{"compound": "wurtzite aluminum phosphide", "space_group": "P63mc", "system": "Te_P defect, doped with 4.17% tellurium", "method": "r2SCAN meta-GGA", "lattice constant a [Å]": 3.891, "lattice constant c [Å]": 6.358, "mean distance from the doped site to its 4 nearest neighbours [Å]": 2.666, "change in volume per atom [%]": 1.366}
{"compound": "orthorhombic Pb3ZrTi2O9", "space_group": "Cmm2", "method": "DFT (PBEsol)", "lattice constant a [Å]": 5.583, "lattice constant b [Å]": 16.75, "lattice constant c [Å]": 4.248}
{"compound": "hexagonal Ba2H3NO6", "space_group": "P-62m", "system": "La_Ba defect, 1/4 substitution", "method": "r2SCAN meta-GGA", "lattice constant a [Å]": 6.718, "lattice constant c [Å]": 3.775, "mean distance from the doped site to its 15 nearest neighbours [Å]": 2.733, "change in volume per atom [%]": -6.739}
{"compound": "monoclinic ordered Si2.5Ge0.5C2", "space_group": "Cm", "method": "DFT (PBEsol)", "lattice constant a [Å]": 10.80, "lattice constant b [Å]": 3.135, "lattice constant c [Å]": 8.047}
{"compound": "Sc3InAlN5", "space_group": "R3m", "method": "DFT (PBE)", "lattice constant a [Å]": 3.178, "lattice constant c [Å]": 38.51}
{"compound": "Ga2TeSe", "space_group": "Cm", "method": "r²SCAN+D3(BJ)", "lattice constant a [Å]": 17.04, "lattice constant b [Å]": 3.934, "lattice constant c [Å]": 10.21, "density [g/cm³]": 5.225, "mean distance to the nearest neighbour [Å]": 2.484, "β of the conventional cell [°]": 105.4}
{"compound": "triclinic ZrSSe", "space_group": "P1", "system": "In_Zr defect (next to 3 S and 3 Se), 1/12 substitution", "method": "rVV10", "lattice constant a [Å]": 6.534, "lattice constant b [Å]": 7.087, "lattice constant c [Å]": 7.092, "mean distance from the doped site to its 6 nearest neighbours [Å]": 2.752, "change in volume per atom [%]": -0.009}
{"compound": "Ga3AlSb4", "space_group": "P3m1", "system": "Sn substituting for Sb (site 2 of 4), 25% Sn", "method": "r2SCAN meta-GGA", "lattice constant a [Å]": 4.303, "lattice constant c [Å]": 14.50, "mean distance from the doped site to its 4 nearest neighbours [Å]": 2.671, "change in volume per atom [%]": 0.092}
{"compound": "skutterudite-type NiSb3", "system": "Fe_Ni defect, doped with 12.5% iron", "method": "DFT (PBE)", "lattice constant a [Å]": 9.230, "mean distance from the doped site to its 6 nearest neighbours [Å]": 2.545, "change in volume per atom [%]": -0.813}
{"compound": "orthorhombic calcium manganite", "system": "N_O defect (5-fold site), doped with 4.17% nitrogen", "method": "DFT (PBE)", "remark": "not the ground state", "lattice constant a [Å]": 5.364, "lattice constant b [Å]": 7.502, "lattice constant c [Å]": 5.302, "mean distance from the doped site to its 2 nearest neighbours [Å]": 1.825, "change in volume per atom [%]": 0.386}
{"compound": "tetragonal Fe6Co6PtNi", "space_group": "P4mm", "system": "Ru_Co defect (site 4 of 6), doped with 8.33% ruthenium", "method": "DFT (PBE)", "lattice constant a [Å]": 2.844, "lattice constant c [Å]": 20.63, "mean distance from the doped site to its 13 nearest neighbours [Å]": 2.704, "change in volume per atom [%]": 1.045}
{"compound": "orthorhombic KLaTi2O6", "space_group": "Amm2", "method": "DFT (PBEsol)", "lattice constant a [Å]": 7.797, "lattice constant b [Å]": 5.494, "lattice constant c [Å]": 5.496}
{"compound": "SnGeSiN4", "space_group": "Cm", "method": "DFT (PBE)", "lattice constant a [Å]": 10.29, "lattice constant b [Å]": 5.993, "lattice constant c [Å]": 5.955}
{"compound": "Ge5C3", "space_group": "Pmm2", "method": "DFT (PBEsol)", "lattice constant a [Å]": 3.343, "lattice constant b [Å]": 6.987, "lattice constant c [Å]": 4.855}
{"compound": "alpha-calcium fluoride", "system": "S_F defect, 1/16 substitution", "method": "r2SCAN meta-GGA", "lattice constant a [Å]": 5.573, "mean distance from the doped site to its 4 nearest neighbours [Å]": 2.581, "change in volume per atom [%]": 6.863}
{"compound": "beta-lithium nitride", "method": "DFT (PBEsol)", "lattice constant a [Å]": 3.524, "lattice constant c [Å]": 6.270, "expt.": "a = 3.562, c = 6.336 Å (293 K, powder X-ray diffraction)"}
{"compound": "fcc palladium", "method": "r2SCAN meta-GGA", "lattice constant a [Å]": 3.907, "density [g/cm³]": 11.85, "mean distance to the nearest neighbour [Å]": 2.763, "shortest distance between two atoms [Å]": 2.763, "expt.": "a = 3.88 Å, density 11.97 g/cm³ (fcc)"}
{"compound": "SiO2", "space_group": "P212121", "system": "Ge substituting for Si (site 1 of 2), 1 in 8", "method": "DFT (PBEsol)", "lattice constant a [Å]": 7.042, "lattice constant b [Å]": 7.143, "lattice constant c [Å]": 7.138, "mean distance from the doped site to its 4 nearest neighbours [Å]": 1.739, "change in volume per atom [%]": 0.295}
{"compound": "ferroelectric orthorhombic hafnium oxide", "system": "Zr_Hf defect, doped with 25% zirconium", "method": "DFT (PBE)", "lattice constant a [Å]": 5.281, "lattice constant b [Å]": 5.061, "lattice constant c [Å]": 5.092, "mean distance from the doped site to its 7 nearest neighbours [Å]": 2.177, "change in volume per atom [%]": 0.790}
{"compound": "Ba2CoWO6", "space_group": "Fm-3m", "system": "Cu substituting for Co, 1 in 4", "method": "DFT (PBEsol)", "lattice constant a [Å]": 8.035, "mean distance from the doped site to its 6 nearest neighbours [Å]": 2.101, "change in volume per atom [%]": 0.543}
{"compound": "rhombohedral MgB2TiO6", "space_group": "R-3", "system": "Sc_Ti defect, 1/4 substitution", "method": "DFT (PBEsol)", "lattice constant a [Å]": 4.676, "lattice constant c [Å]": 14.67, "mean distance from the doped site to its 6 nearest neighbours [Å]": 2.091, "change in volume per atom [%]": 1.910}
{"compound": "Hf3Ge2", "space_group": "P4/mbm", "method": "DFT (PBE)", "lattice constant a [Å]": 7.177, "lattice constant c [Å]": 3.702, "expt.": "a = 7.06, c = 3.72 Å (U3Si2 type)"}
{"compound": "double perovskite Sr2ZnMoO6", "space_group": "I4/m", "method": "r2SCAN meta-GGA", "lattice constant a [Å]": 5.562, "lattice constant c [Å]": 8.019, "expt.": "a = 5.587, c = 7.986 Å (diffraction)"}
{"compound": "LuCu5", "space_group": "F-43m", "system": "Zn substituting for Cu (16-fold site), 1 in 20", "method": "DFT (PBE)", "lattice constant a [Å]": 7.011, "mean distance from the doped site to its 16 nearest neighbours [Å]": 2.945, "change in volume per atom [%]": 0.654}